[PET-OMat-S (machine-learned potential)] ScPtBi (F-43m, cubic): volume = 23.2 Å³ per atom
[PET-MAD-S 1.6+D3(BJ) (machine-learned potential)] Re3Se4Cl (P-1, triclinic): volume = 22.1 Å³ per atom
[PET-OMat-S (machine-learned potential)] Li4Ga4Al2SnGe (Cm, monoclinic): volume = 18.8 Å³ per atom
[AM05] rock salt PbSe: volume = 28.7 Å³ per atom; vs lab value: volume 28.45 Å³/atom (120 K, diffraction)
[GGA-PBE] ZnGeN2 (R-3m, rhombohedral): volume = 9.9 Å³ per atom; vs lab value: ZnGeN2 (Pna21): volume 11.40 Å³/atom (diffraction)
[PET-OMAD-S (machine-learned potential)] chalcopyrite CuAlSe2: volume = 21.3 Å³ per atom; vs lab value: volume 21.54 Å³/atom (diffraction)
[GGA-PBE] ordered Sn0.25Ge0.125Si0.625 (Cm, monoclinic): volume = 24.4 Å³ per atom
[PET-OMat-S (machine-learned potential)] Co3NiAl4 (Im-3m): volume = 11.7 Å³ per atom
[r²SCAN] Si-I: volume = 20.1 Å³ per atom; vs lab value: volume 20.02 Å³/atom (diffraction)
[PBE+D3(BJ)] HfSSe (P3m1): volume = 22.9 Å³ per atom
[GGA-PBE] In4GaAlAs6 (Cm, monoclinic): volume = 27.5 Å³ per atom
[MACE-MPA-0 (machine-learned potential)] ordered CoGa0.5Al0.5 (P4/mmm, tetragonal): volume = 11.8 Å³ per atom
[Stillinger-Weber (force field)] HgZn7Se4S4 (Pm, monoclinic): volume = 22.1 Å³ per atom
[MACE-MPA-0 (machine-learned potential)] Zr2PtNiSn2 (R3m, rhombohedral): volume = 20.6 Å³ per atom
[GGA-PBEsol] α-Ge: volume = 23.0 Å³ per atom; vs lab value: volume 22.63 Å³/atom (diffraction)
[GGA-PBEsol] α-PbO2-type TiO2: volume = 10.2 Å³ per atom; vs lab value: TiO2 (P42/mnm): volume 10.41 Å³/atom (diffraction)
[GGA-PBE] CoPtGeSi (P21): volume = 13.8 Å³ per atom
[MACE-MPA-0 (machine-learned potential)] Pb2ZrHfO6 (R3m, rhombohedral): volume = 15.0 Å³ per atom
[GGA-PBEsol] Cu3Ir (Pm-3m, cubic): volume = 12.1 Å³ per atom
[r²SCAN] delta′-Ti2N (I4_1/amd, tetragonal): volume = 12.6 Å³ per atom; vs lab value: volume 12.58 Å³/atom (diffraction)
[GGA-PBEsol] Zn2NCl (Pna21): volume = 16.2 Å³ per atom
[PBE+D3(BJ)] Hf4TeSe6S (P3m1): volume = 24.7 Å³ per atom
[LDA] B4SbP3 (P-43m, cubic): volume = 12.7 Å³ per atom
[r²SCAN] CsRbGa2S4 (C2, monoclinic): volume = 30.3 Å³ per atom